Within rev-vdW-DF2, a neutral antimony vacancy (V_Sb) (site 2 of 2) in GeSb₂Se₄ (R3m) (28-atom cell, from the pure elements) is found to have a defect formation energy of 1.06 eV.

Within rev-vdW-DF2, a 2D sheet of palladium diarsenide (I4/mmm) (3 layers) is found to have a work function φ of 4.69 eV.

The (110) surface of stishovite (SiO2) (P42/mnm) (14.7 Å film) was studied in HSE06@PBE, where its calculated smallest direct gap equals 5.934 eV. In experiments on bulk SiO2 (P42/mnm), the optical gap is 8.75 eV (single crystal, 290 K, optical absorption threshold).

A (110)-oriented slab of indium phosphide (about 8 Å thick, with Sb for the outermost P) was studied in DFT (PBE), where its average nearest-neighbour interatomic distance equals 2.605 Å, its thickness excluding van der Waals radii equals 7.604 Å and its distance from a substituent to the closest unsubstituted atom of the slab equals 2.773 Å.